formula, space group, case, functional, remark, volume [Å³ per atom], expt.
α-GaTe, -, -, r2SCAN+D3(BJ), -, 30.5, volume = 29.94 Å³/atom (diffraction)
zinc-blende GaN, F-43m, -, optB88-vdW, -, 11.7, GaN (P63mc): volume = 11.52 Å³/atom (diffraction)
Cl4I2Rb2Se, "I4/mmm, no. 139", -, DFT-PBEsol, -, 31.9, -
ordered Zn1.5Cd0.5OS, "C2, no. 5", +2% isotropic strain within the (001) plane, DFT-PBEsol, -, 16.4, -
SSe3SnZr, "Cm, no. 8", -, rVV10, doubtful: it relaxed to a cell whose proportions differ from the given one's by over 8%, 25.9, -
AuCu4Sb, "F-43m, no. 216", -, r2SCAN+SOC, -, 14.3, -
stannite Cu2SiTe4Zn, -, P = 3 GPa, PET-OMat-S (machine-learned potential), -, 25.9, -
AsGa3PSb, "Cm, no. 8", -, PET-OMAD-S (machine-learned potential), -, 23.5, -
MgHf2B6, P6/mmm, -, r2SCAN+SOC, -, 9.8, -
BrClFr, "C2/m, no. 12", -, DFT (r2SCAN), -, 44.0, -
NaAg3TiS4, P-43m, -, rev-vdW-DF2, -, 24.1, -
CoFeNi, "I4mm, no. 107", -, DFT-PBEsol, -, 10.7, -
AlAu2Zr, "Fm-3m, no. 225", -, EAM (force field), -, 19.4, -
ordered SiTe0.5S1.5, "C2, no. 5", -, PET-MAD-S 1.6 (machine-learned potential), -, 25.5, -
Sc2ZnZr, "P4/mmm, no. 123", -, DFT-PBEsol, -, 20.3, -
InO2SeZr4, "P-6m2, no. 187", -, DFT (r2SCAN), -, 16.9, -
InO8RbW2, "P-3m1, no. 164", -, PET-OMat-S (machine-learned potential), -, 20.3, volume = 18.70 Å³/atom (diffraction)
MoSi2Ti, "C2/m, no. 12", -, PET-MAD-S 1.6 (machine-learned potential), -, 14.5, -
ordered In0.5AlGa0.5O3, "Cm, no. 8", -, hybrid DFT (HSE06), -, 10.8, -
HfO8Si3, "C2/m, no. 12", -, PET-OMAD-S (machine-learned potential), -, 8.9, -
ZrAg3, P63/mmc, -, AM05, -, 18.2, -
Cd2Hg4STe5, "P3m1, no. 156", +1% uniaxial strain parallel to [1-100], PET-MAD-S 1.6 (machine-learned potential), -, 33.9, -
BrClI2K2Mg, "Immm, no. 71", -, r2SCAN+D4, -, 33.2, -
ordered ZnSn0.5Ge0.5N2, "I-4, no. 82", +0.5% uniaxial strain parallel to [001], PET-OMat-S+D3(BJ) (machine-learned potential), -, 12.5, -